Simulation summary

| Formula | Space group | Theory | Volume [Å³/atom] | observed |
|---|---|---|---|---|
| Ga2Te5 | I4/m | DFT (PBE) | 34 | - |
| Y2URu2 | Pbam | DFT (r2SCAN) | 23 | - |
| rhombohedral AgBiSe2 | R-3m | r2SCAN+rVV10 | 24 | volume = 24.77 Å³/atom (diffraction) |
| Mn2B | I4/mcm | DFT (PBE) | 9 | volume = 9.29 Å³/atom (diffraction) |
| B2LaLiO5 | C2 | DFT (r2SCAN) | 11 | - |
| PbSe | C2/m | DFT (PBE) | 33 | PbSe (Fm-3m): volume = 28.45 Å³/atom (120 K, diffraction) |
| BC3Y3 | Cmcm | DFT (r2SCAN) | 15 | - |
| Nb2O3Ti | P4/mmm | r2SCAN+U | 12 | - |
| Nb2UZr2 | R-3m | DFT (PBE) | 20 | - |
| CrF6FeTl | Imma | r2SCAN+U | 15 | - |
| IrF3 | R-3c | r2SCAN+rVV10 | 12 | volume = 12.13 Å³/atom (diffraction) |
| AuCs2N6Rb | C2/m | r2SCAN+rVV10 | 22 | - |